According to HSE06, ordered Zr₀.₅Hf₀.₅Ga₃ (space group P4/mmm) (remark: doubtful) has a density of states within about 0.2 eV of the Fermi level of 0.382 states/eV per atom.
According to PBEsol, Ga₂In₂YN₅ (space group Imm2) has a hole mass (harmonic mean over directions) of 0.560 m_e, a shear modulus (Hill average) of 44.62 GPa, a Young's modulus (Hill average) of 121.5 GPa, a Poisson's ratio (Hill average) of 0.361 and a longitudinal speed of sound in a polycrystal of 5.756 km/s.
At the MACE-MPA-0 (machine-learned potential) level, ordered Ge₀.₃₇₅Sn₀.₆₂₅ (space group R3m) shows a volume of 31.0 Å³ per atom.
According to PBEsol, InS (space group I4/mmm) has a density of states within about 0.2 eV of the Fermi level of 0.111 states/eV per atom.
At the r2SCAN level, InScCaMg (space group F4̄3m) shows a resistivity at 300 K of 25.8 μΩ cm.
At the r2SCAN level, SiGeN₂O (space group P1) ((001) plane strained biaxially by +0.75%) shows a volume of 12.4 Å³ per atom.
At the HSE12s+SOC level, ordered In₁.₅Al₀.₅Se₃ (space group R3) shows a theoretical smallest direct gap of 0.751 eV.
According to HISS, antifluorite Mg₂Si has a volume of 21.1 Å³ per atom. Experiment gives it a volume of 21.22 Å³/atom (diffraction).